Calculated properties

Calculations on monoclinic Y3Sc2InN6 (space group Cm, #8) with DFT-LDA yield a hole conductivity effective mass (directional harmonic mean) of 0.555 m_e.
With SevenNet-0 (machine-learned potential), we obtain for trigonal WMoN2 (space group P3m1, #156) a B0 of 283 GPa.
Calculations on an ultrathin sheet of WMoS4 (+1% uniaxial strain in its plane, at right angles to a shortest lattice vector) with vdW-DF-cx yield a CBM depth below vacuum of 4.32 eV.
With SevenNet-0 (machine-learned potential), we obtain for monoclinic CsHSO4 (space group P2_1/c, #14) (-0.8% uniaxial strain along [100]) a V/N of 17.5 Å³ per atom. As measured, unstrained CsHSO4 (P21/c) has a volume of 16.34 Å³/atom (diffraction).